Calculated properties

1. tetragonal Ir5CrSc2B2 (P4/mbm): DFT (r2SCAN) (remark: may be too low, without LO-TO splitting) highest lattice vibrational frequency 701 cm^-1
2. monoclinic RuCuSrO5 (C2/c): hybrid DFT (HSE06) ε_inf 46.4, refraction index 6.81, optical birefringence 7.238, sub-bandgap reflectance 0.554, electronic part of the polarisability (α_el) 22.6 Å³ per formula unit
3. D8m pentatungsten trisilicide: DFT (r2SCAN) compressive thermal stress along a per unit temperature rise in a fixed cell at 300 K 5.1 MPa/K, temperature derivative of thermal pressure in the b direction at 300 K 5.1 MPa/K, c-axis thermal pressure coefficient at 300 K 6.5 MPa/K
4. InGa7N8 (Cm): DFT (r2SCAN) valence band edge slope dE_v/dT at 300 K with fixed lattice parameters 0.13 meV/K, zero-point shift ΔE_VBM without lattice expansion 100 meV, valence band edge shift at 300 K (fixed lattice) 123 meV
5. Li2B2O4(OH)4 (P21/c): r²SCAN+rVV10 u_rms(Li) along a at 298 K 0.142 Å, rms displacement u_rms of Li along [010] at T = 298 K 0.115 Å, √⟨u_c²⟩ of Li at 298 K 0.110 Å, u_rms(H) along a at 298 K 0.140 Å, rms displacement u_rms of H along [010] at T = 298 K 0.161 Å, √⟨u_c²⟩ of H at 298 K 0.173 Å
6. ScCuGe (P-62m), electrons: HSE06+SOC Seebeck coefficient α for a doping density of 1e+18/cm³ at 300 K -15 μV/K, Seebeck coefficient α for a doping density of 1e+19/cm³ at 300 K -15 μV/K, Seebeck coefficient α for a doping density of 1e+20/cm³ at 300 K -15 μV/K, Seebeck coefficient α for a doping density of 1e+21/cm³ at 300 K -4 μV/K
7. orthorhombic CsHSi2O5 (Pnma), hole-type charge carriers: r²SCAN+SOC (remark: The holes are so heavy that they may hop rather than move in bands, which the calculation assumes) Seebeck coefficient α for a doping density of 1e+18/cm³ at 300 K 742 μV/K, Seebeck coefficient α for a doping density of 1e+19/cm³ at 300 K 544 μV/K, Seebeck coefficient α for a doping density of 1e+20/cm³ at 300 K 346 μV/K, Seebeck coefficient α for a doping density of 1e+21/cm³ at 300 K 148 μV/K
8. tetragonal GaInCuAgTe4 (I-4), T/K = 300: r²SCAN+rVV10 lattice thermal conductivity along the a axis within a single 100 nm grain 1.8 W/m·K, lattice thermal conductivity along the b axis within a single 100 nm grain 1.8 W/m·K, lattice contribution to the thermal conductivity along c within one grain of size 100 nm 1.6 W/m·K
9. monoclinic Ta3SBr7 (Cm): r²SCAN+rVV10 and r²SCAN elastic modulus c46 2.3 GPa
10. alpha-calcium zinc phosphate: DFT (r2SCAN) calcium phonon band centre 202 cm^-1, zinc phonon band centre 182 cm^-1, phosphorus phonon band centre 643 cm^-1, oxygen phonon band centre 511 cm^-1
11. orthorhombic Cu3Ba2O5 (Immm): DFT (r2SCAN) average on-site force constant of Ba 98 N/m, average on-site force constant of Cu 176 N/m, average on-site force constant of O 115 N/m
12. tetragonal CuAg3S2 (I41/a): DFT (r2SCAN) V/N 19 Å3/atom [experiment: CuAg3S2 (I41/amd): volume = 18.41 Å³/atom (diffraction)]
13. Na3PS4 (I-43m): DFT (r2SCAN) (remark: without LO-TO splitting) top zone-centre optical mode 523 cm^-1 [experiment: Na3PS4 (P-421c): highest zone-centre phonon = 570 cm⁻¹ (powder, 100 K, Raman)]
14. hexagonal Zn5Nd (P6/mmm): DFT (r2SCAN) free-carrier plasma frequency 4.6 eV, ⟨v_F²⟩^(1/2) 0.66 ×10⁶ m/s, electron–phonon coupling-weighted log-average phonon energy ħω_log 11 meV, coupling-weighted RMS phonon energy 13 meV, product λ⟨ω²⟩ of electron-phonon coupling strength and mean-square phonon energy 86 meV², λ-weighted median phonon energy 11 meV
15. rhombohedral RbTlS2O8 (R32): DFT (r2SCAN) Kurtz–Perry effective second-harmonic generation coefficient d_KP 1.84 pm/V, maximum second-order NLO coefficient d for co-polarized fundamental and SH waves 2.67 pm/V, Miller's ratio 0.273 pm/V
16. CaMg2MnSe4 (I4/mmm): DFT (r2SCAN) isochoric specific heat capacity (298 K) 0.414 J/(g K)
17. monoclinic Cd2OS (Cm): HSE06+SOC relaxation-time-normalized electrical conductivity of the undoped crystal at 900 K 0.0055 ×10¹⁸ per Ω m s
18. hollandite-type manganese(IV) oxide, T/K = 300: r²SCAN+U median group velocity of heat-carrying phonons along the direction of highest thermal conductivity 4.1 km s⁻¹, τ_median of heat carriers along the axis of largest κ 20 ps
19. tetragonal Hf2RhN2 (I4/mmm): PBEsol+SOC free-carrier plasma frequency 5.3 eV, ⟨v_F²⟩^(1/2) 0.69 ×10⁶ m/s, electron–phonon coupling-weighted log-average phonon energy ħω_log 19 meV, coupling-weighted RMS phonon energy 30 meV, product λ⟨ω²⟩ of electron-phonon coupling strength and mean-square phonon energy 310 meV², λ-weighted median phonon energy 16 meV
20. orthorhombic Mn3Cs2S4 (Ibam): r²SCAN+rVV10 highest lattice vibrational frequency 340 cm^-1, frequency of the highest longitudinal optical (LO) mode at the Γ point 340 cm^-1, first moment of the normalized phonon density of states 172 cm^-1, Debye temperature θ_D from the average phonon frequency 330 K, largest phonon band gap 35 cm^-1, zero-point energy (ZPE) 32.0 meV per atom
21. orthorhombic BaSi2O5 (barium disilicate) (Pnma), T/K = 600: DFT (r2SCAN) cubic anharmonic force as a percentage of the harmonic force at classical thermal displacements 20, % of heat-carrying phonon scattering from 4ph processes 22, percentage of lattice thermal conductivity from wave-like tunnelling 33
22. triclinic BaMn2P4O14 (P-1): r²SCAN+U and HSE06 highest infrared-active longitudinal optical mode frequency 1301 cm^-1
23. orthorhombic WMg3N4 (Pmn21), T/K = 300: DFT (r2SCAN) cutoff frequency for 50% of the phonon heat transport 69 cm^-1, cutoff frequency for 90% of the phonon heat transport 197 cm^-1
24. hexagonal Ag4CaBa (P6/mmm): DFT (r2SCAN) free-carrier plasma frequency 4.3 eV, ⟨v_F²⟩^(1/2) 0.77 ×10⁶ m/s, spin-summed density of states at the Fermi energy 0.31 per eV per atom, electron-phonon coupling strength 0.22, electron-phonon coupling parameter for transport 0.21, energy below which phonons contribute 50% of the transport coupling constant λ_tr 6.7 meV